ScOI (Pmmn) | r²SCAN+D4 | lowest zone-centre optical mode frequency: 34 cm^-1 | highest Γ-point phonon frequency including LO–TO splitting: 581 cm^-1
Rb2TlCl3 (P-3m1) | r²SCAN+rVV10 | lowest zone-centre optical mode frequency: 47 cm^-1 | highest Γ-point phonon frequency including LO–TO splitting: 179 cm^-1 | mean polar phonon frequency: 60 cm^-1
Y5Se7 (C2/m) | r2SCAN meta-GGA | formation energy: -2.17 eV atom⁻¹
LaBiSb2O8 (C2) | r2SCAN meta-GGA | formation energy: -2.03 eV atom⁻¹
SnSe2 (R-3m) | HSE06+D3 | cell volume per atom: 25.2 Å^3/atom; vs measured: SnSe2 (P-3m1): volume = 25.64 Å³/atom (diffraction)
NaPbSCl (P4/mmm) | r2SCAN meta-GGA | magnetization M: 0.00 μ_B/atom
LiAgSb (F-43m) | r2SCAN meta-GGA | minimum plasma energy over polarizations: 6.13 eV | flat-surface solar absorptance: 31 % | localized surface plasmon resonance quality factor −ε_1/ε_2 at 250 nm: 0.18 | optical reflectance for 250 nm light: 47 % | visible light transmission (VLT) at 10 nm film thickness: 83 % | ΔR between polarizations at 250 nm: 0 points
LaI (R-3m) | r²SCAN+rVV10 | magnetization M: 0.00 μ_B/atom
thortveitite-type Cd2V2O7 | r2SCAN meta-GGA | formation energy: -2.17 eV atom⁻¹
RbNaTiSe3 (C2/c) | r²SCAN+rVV10 | formation energy: -1.40 eV atom⁻¹
TaSbO4 (Pna21) | r2SCAN meta-GGA | cell volume per atom: 13.6 Å^3/atom; vs measured: TaSbO4 (Pnna): volume = 13.37 Å³/atom (diffraction)
Cs2LiF3 (Cmcm) | r2SCAN meta-GGA | D_calc: 4.43 g/cm^3 | E_hull (compound itself excluded from the hull): 51 meV/atom | atomization energy per atom: 3.84 eV atom⁻¹
SnCl3 (P312) | r2SCAN meta-GGA | formation energy: -1.12 eV atom⁻¹
K2HfAs2O6 (R-3m) | HSE06 hybrid DFT | theoretical smallest direct gap: 5.17 eV | theoretical electronic band gap E_g with SOC included: 4.76 eV
SrGa2H2 (P-3m1) | r2SCAN meta-GGA | magnetization M: 0.00 μ_B/atom
NaAuTe (Cmme) | r2SCAN meta-GGA | static k value: 10.9